First-principles data

[r2SCAN meta-GGA] L12 MgAg₃: ΔE_f = -0.13 eV per atom
[GGA-PBEsol] tetragonal ordered Sc₀.₈Al₀.₁In₀.₁N in No. 83: ΔE_f = -1.73 eV per atom
[DFT-LDA] monoclinic GeSi₄C in No. 8 (remark: doubtful: it includes the strain energy of another functional's geometry): ΔE_f = 0.20 eV per atom
[r2SCAN meta-GGA] orthorhombic FeNi₃B₄ in No. 38 (remark: doubtful: it includes the strain energy of another functional's geometry): ΔE_f = -0.24 eV per atom
[r2SCAN meta-GGA] CsK3Cl2I2 in I4/mmm: ΔE_f = -1.98 eV per atom
[GGA-PBEsol] orthorhombic TiIrSi₂ in No. 26: ΔE_f = -0.58 eV per atom
[GGA-PBE] In3Al2P3As2 in Cm: ΔE_f = -0.35 eV per atom
[PET-OMat-S (machine-learned potential)] ordered Sb₂Se₁.₅Te₁.₂₅S₀.₂₅, sheet: ΔE_f = -0.18 eV per atom
[SevenNet-0 (machine-learned potential)] hexagonal Au₂AlSn in No. 187 (remark: doubtful: it relaxed to a cell whose proportions differ from the given one's by over 8%): ΔE_f = -0.28 eV per atom
[r2SCAN meta-GGA] ilmenite-type magnesium titanium trioxide (remark: doubtful: it includes the strain energy of another functional's geometry): ΔE_f = -3.28 eV per atom; vs measured: formation enthalpy = -1570 kJ/mol, or -3.26 eV/atom (298 K, Kubaschewski's thermochemical tables)
[GGA-PBE] triclinic YScTa₂O₈ in No. 1 (remark: doubtful: it includes the strain energy of another functional's geometry): ΔE_f = -3.16 eV per atom
[GGA-PBEsol] orthorhombic ordered Hf₀.₅Ti₀.₅GeSi in No. 22 (remark: doubtful: it includes the strain energy of another functional's geometry): ΔE_f = -0.54 eV per atom
[SevenNet-0 (machine-learned potential)] triclinic KLi₄TaO₅ in No. 2: ΔE_f = -2.31 eV per atom
[GGA-PBE] FeSi-type RuSi in P213: ΔE_f = -0.63 eV per atom; vs measured: RuSi (phase not stated): formation enthalpy = -84.5 kJ/mol (298 K)
[DFT-LDA] orthorhombic ZrMoS₄ in No. 59: ΔE_f = -1.24 eV per atom
[PET-MAD-S 1.6 (machine-learned potential)] trigonal CsRbZrF₆ in No. 164: ΔE_f = -3.71 eV per atom